{"formula": "YMgBi2", "sg": "P4/nmm", "xc": "r2SCAN+rVV10", "absorption cross section per unit volume of a small sphere in water from 400 to 700 nm [μm²/μm³]": 11, "absorption cross section per unit volume of a small sphere in water from 700 to 1350 nm [μm²/μm³]": 6.0}
{"formula": "AgInI4", "sg": "I-4", "xc": "r2SCAN+rVV10", "effective mass of electrons [mₑ]": 0.50}
{"formula": "Bi3TeSe6", "sg": "P21/m", "xc": "r2SCAN+rVV10", "N_6s(EF) of Bi in states/(eV·Bi atom)": 0.001, "N_6p(EF) of Bi in states/(eV·Bi atom)": 0.014, "N_5s(EF) of Te in states/(eV·Te atom)": 0.011, "N_5p(EF) of Te in states/(eV·Te atom)": 0.20, "N_4p(EF) of Se in states/(eV·Se atom)": 0.033}
{"formula": "CaHgSn", "sg": "P63/mmc", "xc": "DFT-r2SCAN", "absorptive part of the interband relative permittivity at 3 eV": 12, "absorptive part of the interband relative permittivity at 5 eV": 5.2}
{"formula": "K4NpTa3O12", "sg": "Im-3m", "xc": "DFT-r2SCAN", "m*_DOS (electrons) [mₑ]": 11, "effective density of states at the conduction band edge at 300 K [cm⁻³]": 8.9e+20, "CB1–CB2 separation within the CBM spin channel [eV]": 0.00, "separation between the spin-up and spin-down conduction band minima [eV]": 0.39, "hole effective mass mh* [mₑ]": 6.3, "DOS effective mass m*_DOS (holes) [mₑ]": 4.5}
{"formula": "Rb2CrBrCl3", "sg": "Aea2", "xc": "DFT-HSE06", "magnitude of the largest Cr magnetic moment within atomic spheres [Bohr magnetons]": 3.46}
{"formula": "CaTi2O(PO4)2", "sg": "Pnma", "xc": "DFT-HSE06", "computed band gap [eV]": 2.3}
{"formula": "TiRh5Ga4", "sg": "P4/mmm", "xc": "DFT-r2SCAN", "ε1 at 633 nm": 6.1, "imaginary permittivity ε″ at 633 nm": 19}
{"formula": "M-type hexaferrite BaM", "xc": "r2SCAN+U", "volume per atom [Å³/atom]": 11, "expt.": "volume 10.55 Å³/atom (diffraction)"}
{"formula": "Rb2TcOCl5", "sg": "I4mm", "xc": "r2SCAN+rVV10", "magnitude of CQ(Tc) [MHz]": 54.6, "frequency of the uppermost Tc NQR line [MHz]": 9.10, "electric field gradient Vzz at O [×10²¹ V/m²]": -6.41, "EFG asymmetry (O)": 0.00, "magnitude of CQ(O) [MHz]": 3.97, "frequency of the uppermost O NQR line [MHz]": 1.19}
{"formula": "Tl3BiPa2O9", "sg": "P-3m1", "xc": "DFT-HSE06", "computed smallest valence-to-conduction band separation at the same k-point [eV]": 2.11, "computed band gap with SOC [eV]": 2.13, "computed direct band gap with SOC [eV]": 2.13}
{"formula": "SrIr2SiAs", "sg": "I4mm", "xc": "DFT-r2SCAN", "reflectivity (450 nm) [%]": 39, "reflectivity (550 nm) [%]": 44, "reflectivity (633 nm) [%]": 50, "reflectivity (650 nm) [%]": 51}